Simulation summary

formula  symmetry  case  theory  remark  result  measured
CePdSn  F-43m  -  GGA-PBEsol  without LO-TO splitting  maximum zone-center phonon frequency (no LO-TO splitting) 145 cm^-1  -
GaVC2  P63mc  -  RPBE  doubtful  electron effective mass m* 1.35 mₑ  -
YGaN2  P-4m2  -1.5% uniaxial strain along [001]  GGA-PBE  -  length of lattice vector a 3.521 Å; lattice constant c 4.809 Å; ρ_calc 5.198 g/cc; avg. NN distance rNN 2.090 Å; shortest Ga nearest-neighbour distance 2.043 Å; first-shell Ga bond distance (max.) 2.043 Å  -
elemental silicon-III  -  -2% biaxial strain in the (001) plane  GGA-PBE  -  cell volume per atom 17.9 Å³ per atom  unstrained Si (Ia-3): volume = 18.26 Å³/atom (diffraction)
Sn6BiAs3  R-3m  -  r2SCAN+D3(BJ)  doubtful: the k-mesh, or the interpolation on it, may be too coarse  mean density of states in a window of roughly ±0.2 eV centred on EF 0.253 states/eV per atom  -
In3GaAsSb3  Amm2  -  PET-MAD-S 1.6 (machine-learned potential)  -  θD from elastic constants 211.0 K  -
wurtzite CdS  P63mc  -2% uniaxial strain along [11-20]  GGA-PBEsol  -  cell volume per atom 24.7 Å³ per atom  unstrained CdS (P63mc): volume = 25.12 Å³/atom (diffraction)
BaSi6N8  Imm2  -  GGA-PBEsol  without LO-TO splitting  maximum zone-center phonon frequency (no LO-TO splitting) 1108 cm^-1  -
Si2CN4  Aea2  +1.2% biaxial strain in the (001) plane  GFN1-xTB (tight binding)  -  E_strained − E_unstrained 4.132 meV atom⁻¹; avg. in-plane stress (+ = tension) 3.829 GPa  -
AgAuSn  I4/mmm  -  GGA-PBEsol  -  length of lattice vector a 4.102 Å; lattice constant c 14.06 Å; ρ_calc 11.89 g/cc; avg. NN distance rNN 2.769 Å  -
VGe2Sb  R3m  -  MACE-MPA-0 (machine-learned potential)  -  formation energy 0.19 eV atom⁻¹  -
Ag3Zn  Pm-3m  on the lattice of Hg3Zn  PBE+SOC  -  mean density of states in a window of roughly ±0.2 eV centred on EF 0.347 states/eV per atom  -
B2 AuZn  -  +1.5% shear strain between [001] and [110]  PBE+D4  doubtful: the differences between the cells may be largely numerical noise or rounding; without LO-TO splitting  maximum zone-center phonon frequency (no LO-TO splitting) 171 cm^-1  -
Eu2Co14Al3  R-3m  -  PBE+U  -  cell volume per atom 13.4 Å³ per atom  -
HfZrS4  -  ultrathin sheet, +1.5% biaxial strain in its plane  PBE0@PBE  -  VBM depth below vacuum 7.44 eV  -
BaCaLuAsO6  P42/mmc  -1% biaxial strain in the (001) plane  PET-OMat-S (machine-learned potential)  -  cell volume per atom 12.9 Å³ per atom  -